Computed values

Experimentally, SiO2 (P3221) at ambient pressure has a volume of 12.58 Å³/atom (298 K, diffraction). At the GGA-PBE level, pyrite-type SiO$_{2}$ (at p = 8 GPa) shows a V/N of 7.3 Å3/atom.
Experiment gives unstrained BaSb2O6 (P-31m) a volume of 15.59 Å³/atom (294 K, diffraction). According to GGA-PBEsol, BaSb$_{2}$O$_{6}$ (No. 162) (biaxial ε$_{∥}$ = -0.8%, (0001) plane) has a V/N of 15.8 Å3/atom.
Experiment gives GaInO3 (P63/mmc) a volume of 11.42 Å³/atom (diffraction). At the r2SCAN+D3(BJ) level, gallium indium oxide (GaInO$_{3}$) (No. 8) shows a V/N of 11.9 Å3/atom.
At the GGA-PBEsol level, MgCNi3 (Pm-3m) (at 9 GPa) shows a V/N of 10.3 Å3/atom.